Calculated properties

* Cs2BiCu3S4 in #198: r2SCANh mean atomic volume 30.7 Å3/atom
* Ni3Ga2Sb4 in #11: r2SCAN+rVV10 mean atomic volume 18.5 Å3/atom
* Mo3CrRh12 in #187: r2SCAN meta-GGA mean atomic volume 13.9 Å3/atom
* Mn4IrPd3 in #99: r2SCAN meta-GGA mean atomic volume 14.5 Å3/atom
* YSbSe4 in #8: r2SCAN+rVV10 mean atomic volume 27.0 Å3/atom
* YAgTa2Te6 in #193: r2SCAN+rVV10 mean atomic volume 28.5 Å3/atom
* MnFeVF6 in #5: r2SCAN+U mean atomic volume 12.3 Å3/atom
* In2Ga3N5 in #5: r2SCAN meta-GGA mean atomic volume 12.9 Å3/atom
* Ti2VZn in P42/mmc: r2SCAN meta-GGA mean atomic volume 15.4 Å3/atom
* RbBC8 in #189: r2SCAN+rVV10 mean atomic volume 13.9 Å3/atom
* Ge3As2Se3 in #3: r2SCAN+rVV10 mean atomic volume 25.8 Å3/atom
* CuO in P4/mbm: r2SCAN+U mean atomic volume 10.2 Å3/atom; vs experiment: CuO (C2/c): volume 10.13 Å³/atom (diffraction)
* MgInSi in Cmcm: r2SCAN meta-GGA mean atomic volume 21.3 Å3/atom
* AlGe3N5 in P21: r2SCAN meta-GGA mean atomic volume 12.1 Å3/atom
* K3NaRu2O8 in #15: r2SCAN meta-GGA mean atomic volume 16.5 Å3/atom
* CaCo3Cu5 in #156: r2SCAN meta-GGA mean atomic volume 13.4 Å3/atom
* Ba2SrAl2N4 in #2: r2SCAN meta-GGA mean atomic volume 17.2 Å3/atom
* KCN in #1: r2SCAN meta-GGA mean atomic volume 18.3 Å3/atom
* TeS5 in C2: r2SCAN+rVV10 mean atomic volume 25.9 Å3/atom
* La3Mn2C3 in #139: r2SCAN meta-GGA mean atomic volume 19.6 Å3/atom
* NiSnTe3 in #12: r2SCAN+rVV10 mean atomic volume 26.8 Å3/atom
* Ce2Cl4F in #40: r2SCAN+U mean atomic volume 27.6 Å3/atom
* Au2RuO6 in P21/c: r2SCAN+rVV10 mean atomic volume 11.9 Å3/atom
* Bi2CoO5 in #14: r2SCAN+U+rVV10 mean atomic volume 13.0 Å3/atom